First-principles data

Calculations on trigonal Al6Cu3Rh (space group P3m1, #156) with mBEEF yield a V/N of 14.7 Å^3/atom. With PBEsol, we obtain for InGa5AsSb5 (space group P3m1) (+2.4% uniaxial strain along [0001]) a V/N of 28.9 Å^3/atom. Calculations on cubic Mn4ScTi (space group F-43m, #216) (spins parallel) with LDA (remark: doubtful: a missing or small moment may come from starting with too little spin, or none) yield a total magnetic moment per atom of 0.00 μB/atom. With LDA, we obtain for cubic Co5Zr (space group F-43m, #216) a c44 of 95.95 GPa, a max. atomic spin moment ms of 1.627 Bohr magnetons, an E_MCA (positive: easy axis, negative: easy plane) of 0.000 meV per atom, a volumetric magnetocrystalline anisotropy Kmc (positive for easy axis, negative for easy plane) of 0.000 MJ/m³, an orbital contribution to the magnetic moment of the most magnetic element of 0.073 Bohr magnetons and a VRH Poisson's ratio of 0.329. With MACE-MPA-0 (machine-learned potential), we obtain for Be2HgSSe2 (space group Cmc21) a GH of 33.56 GPa, a polycrystalline Young's modulus (Hill) of 86.63 GPa, a VRH Poisson's ratio of 0.291, a longitudinal wave velocity of the polycrystalline aggregate of 4.475 km s⁻¹, a transverse elastic wave velocity in the polycrystal of 2.430 km s⁻¹ and an elastic-constant Debye temperature TD of 297.9 K. Calculations on monoclinic AgI4Ni (space group C2, #5) (+1.5% shear strain between [010] and [100]) with PBEsol yield a total magnetic moment per atom of 0.00 μB/atom. Calculations on orthorhombic Al4Cu2Rh (space group Cmmm, #65) with PBEsol (remark: without LO-TO splitting) yield an ω_max(Γ) of 377 cm-1. With r²SCAN+D3(BJ), we obtain for triclinic C10H15N3O8 (space group P1, #1) a formation energy of -0.60 eV atom⁻¹. With DSH+SOC, we obtain for hanawaltite (Cl2Hg7O3) a theoretical band gap of 2.21 eV. Calculations on trigonal CaO6SnTe (space group P312, #149) (+2% uniaxial strain along [1-100]) with HSE06 yield a theoretical band gap of 4.54 eV. Calculations on Ruddlesden–Popper potassium tetrafluoronickelate with r2SCAN (remark: not the ground state) yield a V/N of 14.9 Å^3/atom. Measurements on it find a volume of 14.99 Å³/atom (diffraction). Calculations on rhombohedral ordered Mg0.5Zn0.5O (space group R-3m, #166) with PBEsol yield a total energy with respect to the Pmmn structure of 0.97 meV per atom. Calculations on tetragonal CaMoO4 (calcium molybdate) (space group I4_1/a, #88) (at 16 GPa) with r2SCAN yield a V/N of 11.4 Å^3/atom. In the lab, CaMoO4 (I41/a) at ambient pressure shows a volume of 12.98 Å³/atom (diffraction). Calculations on tetragonal ordered ZnS0.5Se0.25Te0.25 (space group I-42m, #121) with PET-MAD-S 1.6 (machine-learned potential) yield a formation energy of -0.84 eV atom⁻¹. Calculations on trigonal ReSe7TeW3 (space group P3m1, #156) with optB88-vdW yield a density of states N(E) averaged over approximately EF ± 0.4 eV of 0.213 states/eV per atom. With HSEsol, we obtain for InZnI3 (space group C2/m) an absorption edge at α = 10 μm⁻¹ of 3.658 eV, a power reflection coefficient at 589 nm of 16.91 %, an optical constant n at 589 nm of 2.397, an extinction coefficient at 589 nm of 0.000, an optical constant n at 193 nm of 1.559 and an extinction coefficient at 193 nm of 1.486. With r2SCAN, we obtain for V10Ru (space group C2/m) a V/N of 13.2 Å^3/atom. With r2SCAN, we obtain for zeta′-Au5Sn (+3% biaxial strain in the (0001) plane) (remark: doubtful: the k-mesh, or the interpolation on it, may be too coarse) a density of states N(E) averaged over approximately EF ± 0.2 eV of 0.321 states/eV per atom and an E_strain of 12.56 meV per atom. With PBEsol, we obtain for AgBi2 (space group P-3m1) a theoretical band gap of 0.00 eV. When AgBi2 (phase not stated) is measured, the band gap is 0 eV (a metal, no gap). Calculations on Zr4NiGa (space group P4/mcc) (at 6 GPa) with PET-OMat-S (machine-learned potential) yield a V/N of 18.4 Å^3/atom. With LDA, we obtain for orthorhombic As2CrMo (space group Pmc2_1, #26) (at 4 GPa) a theoretical band gap of 0.00 eV. With r2SCAN, we obtain for monoclinic Co2FePt3 (space group Cm, #8) (remark: doubtful: it includes the strain energy of another functional's geometry) a formation energy of -0.10 eV atom⁻¹. With r2SCAN, we obtain for rhombohedral MgTe7Zn6 (space group R3m, #160) (+2.25% biaxial strain in the (11-20) plane) a theoretical minimum direct energy gap of 1.533 eV. Calculations on trigonal As3Ga4N (space group P3m1, #156) with PET-OMAD-S (machine-learned potential) yield a V/N of 19.7 Å^3/atom. With MACE-MPA-0 (machine-learned potential), we obtain for tetragonal CdGeSe4Zn (space group I-4, #82) (-4.5% biaxial strain in the (001) plane) a V/N of 25.7 Å^3/atom. With HSE06, we obtain for LaY2B6 (space group R-3m) (+3% biaxial strain in the (0001) plane, other dimensions held) a theoretical band gap of 0.00 eV. With vdW-DF, we obtain for monoclinic Ag2Br4Ca (space group C2/m, #12) a formation energy of -1.40 eV atom⁻¹. With HSE06, we obtain for L12 AgPt3 a formation energy of -0.01 eV atom⁻¹. With LDA, we obtain for hexagonal InNV2 (space group P6_3/mmc, #194) (remark: doubtful: it includes the strain energy of another functional's geometry) a formation energy of -0.86 eV atom⁻¹. With HISS, we obtain for orthorhombic Nb3Ni4Ru5 (space group Pmmm, #47) (-3% biaxial strain in the (100) plane) a theoretical band gap of 0.00 eV. With MEAM (force field), we obtain for tetragonal Co2Fe6MnNi (space group I4mm, #107) (I4mm order with 71% unlike pairs) a transverse elastic wave velocity in the polycrystal of 2.994 km s⁻¹ and an elastic-constant Debye temperature TD of 440.0 K. With DD-r²SCANH, we obtain for cotunnite-type cadmium(II) fluoride a theoretical minimum direct energy gap of 7.046 eV. Measurements on CdF2 (Fm-3m) find a smallest direct gap of 8.4 eV.